Calculated properties

Formula  Symmetry  System  Theory  Remark  Result  experiment
Al₃RhSc₃Si₂  P6̄2m  -  HSE  -  calculated band gap 0.00 eV  -
AlAsO4  P3121  +1.5% biaxial strain in the (0001) plane  HSE  -  calculated band gap 6.25 eV  -
InS  Pnnm  +1% biaxial strain in the (001) plane  r²SCAN+D3(BJ)  without LO-TO splitting  highest zone-center phonon frequency 333 cm-1  unstrained InS (Pnnm): highest zone-centre phonon = 317.6 cm⁻¹ (single crystal, 300 K, Raman scattering)
InGaSTe  P-3m1  -  HSE06+D3(BJ)  -  formation energy -0.46 eV/atom  -
SrSn2As2  C2/m  -  r²SCAN  -  lattice constant a 7.339 Å; lattice constant b 4.246 Å; lattice constant c 9.314 Å; density 5.629 g/cm³; mean distance to the nearest neighbour 2.868 Å; mean distance from As to its 6 nearest neighbours 2.975 Å  -
CsPbBr3  I4/mcm  +1.6% biaxial strain in the (110) plane  r²SCAN  without LO-TO splitting  highest zone-center phonon frequency 152 cm-1  -
Cs2La2SSe3  P3m1  +1.5% biaxial strain in the (0001) plane, other dimensions held  r²SCAN  -  lowest optical phonon at the zone centre (negative if imaginary) 29.68 cm⁻¹; mean electronic relative permittivity 4.635; long-wavelength refractive index (mean over directions) 2.153; birefringence (extraordinary less ordinary index) -0.195  -
Sr₂KO₆I  R3̄  -0.75% biaxial strain in the (11-20) plane  r²SCAN+D3(BJ)  -  mean electronic relative permittivity 3.089; long-wavelength refractive index (mean over directions) 1.758  -